| Compound | Space group | Case | Theory | Calculated bandgap [eV] | lab value |
|---|---|---|---|---|---|
| palladium copper silver antimonide Pd3CuAgSb | Pmmm, #47 | 1/1 superlattice | HSE06 | 0.00 | - |
| distrontium cuprate | Immm, #71 | - | HSE06 | 0.00 | band gap = 1.5 eV (single-chain cuprate) |